## orthorhombic CaNi2O4 (Imma)
r²SCAN+U results
remark: the magnetic order is undecided
max. atomic moment: 1.66 Bohr magnetons
saturation magnetization: 0.30 T
energetic preference for ferromagnetism over the lowest-lying alternative ordering: 0.0 meV per magnetic atom

## Na2Fe2OS2 (I4/mmm)
r²SCAN+rVV10 results
max. atomic moment: 3.18 Bohr magnetons
saturation magnetization: 0.00 T
energetic preference for ferromagnetism over the lowest-lying alternative ordering: -29 meV per magnetic atom

## tetragonal LiCuMnS2 (P-4m2)
PBE results
max. atomic moment: 3.72 Bohr magnetons
saturation magnetization: 0.00 T
energetic preference for ferromagnetism over the lowest-lying alternative ordering: -241 meV per magnetic atom

## triclinic Li2CoTeO6 (P1)
r²SCAN+U results
remark: the magnetic order is undecided
max. atomic moment: 0.91 Bohr magnetons
saturation magnetization: 0.11 T
energetic preference for ferromagnetism over the lowest-lying alternative ordering: 0.0 meV per magnetic atom

## tetragonal CrSnF6 (I4/mmm)
r²SCAN+U results
max. atomic moment: 3.14 Bohr magnetons
saturation magnetization: 0.35 T
energetic preference for ferromagnetism over the lowest-lying alternative ordering: 3 meV per magnetic atom

## tetragonal Sc2VIr5B2 (P4/mbm)
PBE results
max. atomic moment: 0.67 Bohr magnetons
saturation magnetization: 0.07 T
magnitude of the spin polarisation P at the Fermi energy: 29 %
energetic preference for ferromagnetism over the lowest-lying alternative ordering: 3 meV per magnetic atom

## tetragonal Co2IrGa2 (P4/mmm)
LDA results
remark: the magnetic order is undecided
max. atomic moment: 1.61 Bohr magnetons
saturation magnetization: 0.32 T
magnitude of the spin polarisation P at the Fermi energy: 58 %
energetic preference for ferromagnetism over the lowest-lying alternative ordering: 0.0 meV per magnetic atom

## monoclinic KIr(PO4)2 (C2/m)
r2SCAN results
max. atomic moment: 0.71 Bohr magnetons
saturation magnetization: 0.00 T
energetic preference for ferromagnetism over the lowest-lying alternative ordering: -70 meV per magnetic atom

## monoclinic HfMn5Rh6 (C2/m)
r2SCAN results
max. atomic moment: 3.87 Bohr magnetons
saturation magnetization: 1.49 T
magnitude of the spin polarisation P at the Fermi energy: 55 %
energetic preference for ferromagnetism over the lowest-lying alternative ordering: 12 meV per magnetic atom

## Sr2La3Sb3As (P63/mcm)
r2SCAN results
max. atomic moment: 0.07 Bohr magnetons
saturation magnetization: 0.03 T
magnitude of the spin polarisation P at the Fermi energy: 62 %
energetic preference for ferromagnetism over the lowest-lying alternative ordering: 4.1 meV per magnetic atom

## tetragonal Co2NiPtN (P4/mmm)
PBE results
max. atomic moment: 1.45 Bohr magnetons
saturation magnetization: 0.84 T
magnitude of the spin polarisation P at the Fermi energy: 69 %
energetic preference for ferromagnetism over the lowest-lying alternative ordering: 45 meV per magnetic atom

## rhombohedral Ca4CoO5 (R-3m)
r2SCAN results
max. atomic moment: 2.56 Bohr magnetons
saturation magnetization: 0.00 T
energetic preference for ferromagnetism over the lowest-lying alternative ordering: -69 meV per magnetic atom

## triclinic CoRhF6 (P-1)
r²SCAN+U results
remark: the magnetic order is undecided
max. atomic moment: 2.71 Bohr magnetons
saturation magnetization: 0.48 T
energetic preference for ferromagnetism over the lowest-lying alternative ordering: 0.0 meV per magnetic atom

## Pb4MnO5 (Cmcm)
r²SCAN+U results
max. atomic moment: 4.07 Bohr magnetons
saturation magnetization: 0.00 T
energetic preference for ferromagnetism over the lowest-lying alternative ordering: -9 meV per magnetic atom

## hexagonal KV3Te3 (P-6)
PBEsol results
max. atomic moment: 1.19 Bohr magnetons
saturation magnetization: 0.11 T
magnitude of the spin polarisation P at the Fermi energy: 43 %
energetic preference for ferromagnetism over the lowest-lying alternative ordering: 43 meV per magnetic atom

## Mo2Si4O7(PO4)4 (P-1)
r²SCAN+U results
max. atomic moment: 0.44 Bohr magnetons
saturation magnetization: 0.00 T
energetic preference for ferromagnetism over the lowest-lying alternative ordering: -2 meV per magnetic atom

## Ti3Fe3BeSi2 (P-62m)
PBE results
max. atomic moment: 0.75 Bohr magnetons
saturation magnetization: 0.02 T
magnitude of the spin polarisation P at the Fermi energy: 10 %
energetic preference for ferromagnetism over the lowest-lying alternative ordering: -8 meV per magnetic atom

## rhombohedral Na2MnS6 (R-3)
r2SCAN results
max. atomic moment: 2.79 Bohr magnetons
saturation magnetization: 0.00 T
energetic preference for ferromagnetism over the lowest-lying alternative ordering: -47 meV per magnetic atom

## orthorhombic ScMnAl (Imma)
r2SCAN results
max. atomic moment: 3.50 Bohr magnetons
saturation magnetization: 0.00 T
magnitude of the spin polarisation P at the Fermi energy: 0.0 %
energetic preference for ferromagnetism over the lowest-lying alternative ordering: -44 meV per magnetic atom

## tetragonal FeNF3 (P4/mmm)
r²SCAN+U results
max. atomic moment: 4.07 Bohr magnetons
saturation magnetization: 0.00 T
energetic preference for ferromagnetism over the lowest-lying alternative ordering: -153 meV per magnetic atom

## orthorhombic YMnGe (Pnma)
PBE results
max. atomic moment: 3.18 Bohr magnetons
saturation magnetization: 0.00 T
magnitude of the spin polarisation P at the Fermi energy: 0.0 %
energetic preference for ferromagnetism over the lowest-lying alternative ordering: -135 meV per magnetic atom

## Ba2GdTaO6 (I4/m)
PBE results
max. atomic moment: 6.78 Bohr magnetons
saturation magnetization: 0.52 T
energetic preference for ferromagnetism over the lowest-lying alternative ordering: 0.0 meV per magnetic atom

## monoclinic Gd2Mn2C3 (C2/m)
r2SCAN results
remark: the magnetic order is undecided
max. atomic moment: 6.97 Bohr magnetons
saturation magnetization: 0.00 T
magnitude of the spin polarisation P at the Fermi energy: 0.0 %
energetic preference for ferromagnetism over the lowest-lying alternative ordering: -54 meV per magnetic atom

## trigonal Cu3Mg(OH)6Cl2 (P-3m1)
r²SCAN+rVV10 results
remark: the magnetic order is undecided
max. atomic moment: 0.70 Bohr magnetons
saturation magnetization: 0.18 T
energetic preference for ferromagnetism over the lowest-lying alternative ordering: 0.0 meV per magnetic atom

## KCrCl3 (C2/c)
r²SCAN+U results
max. atomic moment: 3.47 Bohr magnetons
saturation magnetization: 0.38 T
energetic preference for ferromagnetism over the lowest-lying alternative ordering: 6 meV per magnetic atom

## tetragonal KYCo2O6 (P4/mmm)
r2SCAN results
max. atomic moment: 1.85 Bohr magnetons
saturation magnetization: 0.53 T
magnitude of the spin polarisation P at the Fermi energy: 41 %
energetic preference for ferromagnetism over the lowest-lying alternative ordering: 52 meV per magnetic atom

## CeAlSi (I41md)
r2SCAN results
remark: the magnetic order is undecided
max. atomic moment: 0.94 Bohr magnetons
saturation magnetization: 0.18 T
magnitude of the spin polarisation P at the Fermi energy: 34 %
energetic preference for ferromagnetism over the lowest-lying alternative ordering: 0.0 meV per magnetic atom
experiment: ordered moment = 1.2 μB (single crystal, for Ce, 1.4 K, single-crystal neutron diffraction)

## hexagonal CsMoF4 (P-62m)
r2SCAN results
max. atomic moment: 1.60 Bohr magnetons
saturation magnetization: 0.00 T
energetic preference for ferromagnetism over the lowest-lying alternative ordering: -54 meV per magnetic atom

## orthorhombic CuMnVO4 (Imma)
r2SCAN results
max. atomic moment: 4.11 Bohr magnetons
saturation magnetization: 0.00 T
energetic preference for ferromagnetism over the lowest-lying alternative ordering: -11 meV per magnetic atom

## rhombohedral ThCo3 (R-3m)
r2SCAN results
remark: the magnetic order is undecided
max. atomic moment: 1.50 Bohr magnetons
magnitude of the spin polarisation P at the Fermi energy: 44 %

## orthorhombic ScMn2Ni3Sb3 (Imm2)
r2SCAN results
max. atomic moment: 3.96 Bohr magnetons
saturation magnetization: 0.59 T
magnitude of the spin polarisation P at the Fermi energy: 64 %
energetic preference for ferromagnetism over the lowest-lying alternative ordering: 48 meV per magnetic atom

## tetragonal CaFe2Si2 (I4/mmm)
PBE results
max. atomic moment: 0.85 Bohr magnetons
saturation magnetization: 0.25 T
magnitude of the spin polarisation P at the Fermi energy: 47 %
energetic preference for ferromagnetism over the lowest-lying alternative ordering: 3 meV per magnetic atom